BiCa2ScO6 in R3, No. 146 by r²SCAN => V/N 13.2 Å³ per atom
CaWO4 in P2/c by PET-OMAD-S (machine-learned potential) => V/N 12.7 Å³ per atom; vs observed: CaWO4 (I41/a): volume 13.03 Å³/atom (diffraction)
Sc2SSe2 in C2/m, No. 12 by r²SCAN+D3(BJ) => V/N 22.6 Å³ per atom
NbLi3O4 in I4/mmm, No. 139, at a pressure of 9 GPa by r²SCAN => V/N 8.3 Å³ per atom; vs observed: NbLi3O4 (C2/m) at ambient pressure: volume 9.39 Å³/atom (20 K, diffraction)
Mg2Ca2Sr2AsP3 in Cm, No. 8 by GGA-PBEsol => V/N 24.5 Å³ per atom
Sc2TeS in R3m, No. 160 by GGA-PBEsol => V/N 20.3 Å³ per atom
InAgI4 in I-4, No. 82, at a pressure of 3 GPa by WC => V/N 33.4 Å³ per atom
AuCuLaMg in R3m, No. 160 by vdW-DF-cx => V/N 21.8 Å³ per atom
HfCdAu2Se2Te2 in Fmm2, No. 42 by GGA-PBEsol => V/N 28.9 Å³ per atom
Mo2AsP in Imm2 by SevenNet-0 (machine-learned potential) => V/N 15.9 Å³ per atom
ZnAg2SiS4 in Pc, No. 7 by HSE => V/N 21.2 Å³ per atom
Au2NaCl3 in I4/mmm, No. 139 by MS0 (remark: doubtful: it relaxed to a cell whose proportions differ from the given one's by over 8%) => V/N 27.6 Å³ per atom
Hg6S5Se in C222 by PET-OMat-S+D3(BJ) (machine-learned potential) => V/N 26.5 Å³ per atom
L12 Ru3Nb, +2% [001] uniaxial strain by r²SCAN => V/N 14.6 Å³ per atom
LaRhAs in I41md by r²SCAN => V/N 22.0 Å³ per atom; vs observed: volume 21.84 Å³/atom (diffraction)
CsKTe in F-43m by GGA-PBEsol => V/N 50.8 Å³ per atom
BiHgMgLi in F-43m, No. 216 by GGA-PBEsol => V/N 22.1 Å³ per atom
In2MgSe4 in I-42m, No. 121 by r²SCAN => V/N 28.7 Å³ per atom
NbHf3CN3 in Pm-3m, No. 221 by r²SCAN+SOC => V/N 11.6 Å³ per atom
Be2Zn3CdTe6 in P1 by GGA-PBEsol => V/N 26.7 Å³ per atom
CsKSe6At2 in R3 by r²SCAN => V/N 48.7 Å³ per atom
thortveitite-type In2Ge2O7 by r²SCAN+D3(BJ) => V/N 12.9 Å³ per atom; vs observed: volume 12.73 Å³/atom (300 K, diffraction)
GaLiSSe in I2_12_12_1, No. 24 by SevenNet-0 (machine-learned potential) => V/N 22.3 Å³ per atom
Cu2MnSiSe4 in I-42m by LDA => V/N 20.6 Å³ per atom